First-principles data

Ga1 O3 Sc1 (C2/c); GGA-PBEsol; atomic volume 12 Å³/atom
Mo1 Nb2 Ta1 (Fm-3m); SevenNet-l3i5 (machine-learned potential); atomic volume 18 Å³/atom
C1 O2 (Pbcn); SevenNet-0+D3(BJ) (machine-learned potential); atomic volume 15 Å³/atom [lab value: C1 O2 (Pa-3): volume 14.82 Å³/atom (150 K, diffraction)]
Cd2Be4Se3S3 (P1); GGA-PBEsol; atomic volume 18 Å³/atom
Ni1 Pd1 Pt2 Sc4 (R-3m); MACE-MPA-0 (machine-learned potential); atomic volume 17 Å³/atom
C4H12F4O2Se2Sn2 (P-1); MACE-MPA-0+D3(BJ) (machine-learned potential); atomic volume 13 Å³/atom
Ag1 La3 Mg3 Pt2 (P-62m); PET-OMat-S (machine-learned potential); atomic volume 24 Å³/atom
Li1 O8 P3 (C2/m); TPSS; atomic volume 12 Å³/atom
PbCdTeSe (P4/mmm); PET-OMat-S (machine-learned potential); atomic volume 30 Å³/atom
Ag6CdIn (P4/mmm); r2SCAN+SOC; atomic volume 18 Å³/atom
FeAu2In2 (P-3m1); PET-OMat-S (machine-learned potential); atomic volume 21 Å³/atom
MoCr4Al (F-43m), -0.75% uniaxial strain along [110]; HSE; atomic volume 12 Å³/atom